DFT results

Sb₂O₅ (#14), -0.8% equibiaxial strain in (100)
functional: PBEsol
remark: doubtful: this method may have relaxed the cell to another structure than the given one
hole effective mass m_h* harmonically averaged over directions: 0.890 m0

In₂AlGaO₆ (#146), strained +1.5% in shear between [11̄00] and [0001]
functional: PBEsol
remark: doubtful
hole effective mass m_h* harmonically averaged over directions: 1.656 m0

ScInAlN₃ (#12), -2.4% equibiaxial strain in (100)
functional: LDA
remark: doubtful
hole effective mass m_h* harmonically averaged over directions: 0.455 m0
E_strain: 16.16 meV per atom

In2GaAl3N6 (Cm)
functional: PBE+D4
remark: doubtful
hole effective mass m_h* harmonically averaged over directions: 1.152 m0

NbSe₂Br₂ (#12)
functional: PBE+D3(BJ)
hole effective mass m_h* harmonically averaged over directions: 1.671 m0

Hf₂SiN₄ (#122)
functional: LAK
hole effective mass m_h* harmonically averaged over directions: 1.022 m0

In₂ScAlN₄ (#156)
functional: PBEsol
hole effective mass m_h* harmonically averaged over directions: 0.542 m0

8H-SiC, +1.6% strain applied along the [11̄00] axis
functional: GFN1-xTB (tight binding)
hole effective mass m_h* harmonically averaged over directions: 0.851 m0
experiment: unstrained SiC (α, P63mc): hole mass = 1 m_e (weighted average)

ordered In₀.₅Ga₀.₅N (#156), using the InScN₂ cell parameters
functional: r²SCAN
hole effective mass m_h* harmonically averaged over directions: 0.132 m0

ordered Al₀.₅Ga₁.₅O₃ (#146), +2% equibiaxial strain in (0001)
functional: PBE+D3
hole effective mass m_h* harmonically averaged over directions: 1.737 m0
E_strain: 10.28 meV per atom
direction-averaged in-plane stress σ_ip (positive for tension): 8.828 GPa

Ga3AlN4 (P3m1)
functional: PBEsol
hole effective mass m_h* harmonically averaged over directions: 0.542 m0

HfSn3S8 (R-3m), +1.5% biaxial strain in the (0001) plane
functional: r²SCAN
remark: doubtful
hole effective mass m_h* harmonically averaged over directions: 0.981 m0

Na₂LiS₃ (#38)
functional: PBE
hole effective mass m_h* harmonically averaged over directions: 0.928 m0

ScGaMgO₄ (#160), +1.5% equibiaxial strain in (101̄0)
functional: PBE
remark: doubtful
hole effective mass m_h* harmonically averaged over directions: 1.532 m0

NaZnF₃ (#62), (001) plane strained biaxially by +3%, remaining dimensions unchanged
functional: r²SCAN
remark: doubtful
hole effective mass m_h* harmonically averaged over directions: 1.600 m0

YSc₂InN₄ (#139)
functional: PBE
remark: doubtful
hole effective mass m_h* harmonically averaged over directions: 0.444 m0

cubic perovskite BaZrO₃, strained +2.25% in shear between [001] and [110]
functional: optB88-vdW
hole effective mass m_h* harmonically averaged over directions: 1.234 m0
E_strain: 2.115 meV per atom
shear stress τ: 1.993 GPa

rock-salt SrS (Fm-3m), +1% uniaxial strain along [001]
functional: WC
hole effective mass m_h* harmonically averaged over directions: 0.495 m0
E_strain: 1.022 meV per atom
tension-positive uniaxial stress: 1.182 GPa

YAl₄N₅ (#87)
functional: r2SCAN+rVV10
hole effective mass m_h* harmonically averaged over directions: 0.459 m0

ZnHf₂O₅ (#63)
functional: PBEsol
remark: doubtful
hole effective mass m_h* harmonically averaged over directions: 2.709 m0

RbLiTa₂O₆ (#225), at a pressure of 5 GPa
functional: AM05
remark: doubtful
hole effective mass m_h* harmonically averaged over directions: 1.445 m0

K3Sb (Fm-3m), at 2 GPa
functional: r²SCAN
remark: doubtful
hole effective mass m_h* harmonically averaged over directions: 1.027 m0

Si₂GeO₆ (#5)
functional: revPBE+D3(BJ)
remark: doubtful
hole effective mass m_h* harmonically averaged over directions: 3.312 m0

Cs₂Ga₂SO₃ (#166)
functional: LDA
remark: doubtful
hole effective mass m_h* harmonically averaged over directions: 2.186 m0

Ga₅AlN₆ (#157), +2% strain applied along the [112̄0] axis
functional: LDA
hole effective mass m_h* harmonically averaged over directions: 0.479 m0

Na₂Li₂OS (#160)
functional: PBE+D3
remark: doubtful
hole effective mass m_h* harmonically averaged over directions: 0.897 m0

CrO3 (Ama2), -3.6% biaxial strain in the (001) plane, other dimensions held
functional: PBE
remark: doubtful
hole effective mass m_h* harmonically averaged over directions: 2.342 m0

MnO₂ (#102), -0.5% strain applied along the [110] axis
functional: r²SCAN
hole effective mass m_h* harmonically averaged over directions: 1.709 m0
largest local magnetic moment (spin contribution): 2.386 Bohr magnetons
E_strain: 0.338 meV per atom
tension-positive uniaxial stress: -2.380 GPa
experiment: unstrained MnO2 (P42/mnm): ordered moment = 2.34 μB (for Mn)

TiSiC₂ (#160)
functional: PBE
hole effective mass m_h* harmonically averaged over directions: 1.408 m0

BaSr2Zr3O9 (Cmmm)
functional: PBE
remark: doubtful
hole effective mass m_h* harmonically averaged over directions: 1.288 m0

InScO3 (R32), +1.5% shear strain between [1-100] and [0001]
functional: PBEsol
remark: doubtful
hole effective mass m_h* harmonically averaged over directions: 1.384 m0

ordered ReSe₁.₅S₀.₅, ultrathin sheet, isotropic in-plane strain of +0.75%
functional: PBE
hole effective mass m_h* harmonically averaged over directions: 1.128 m0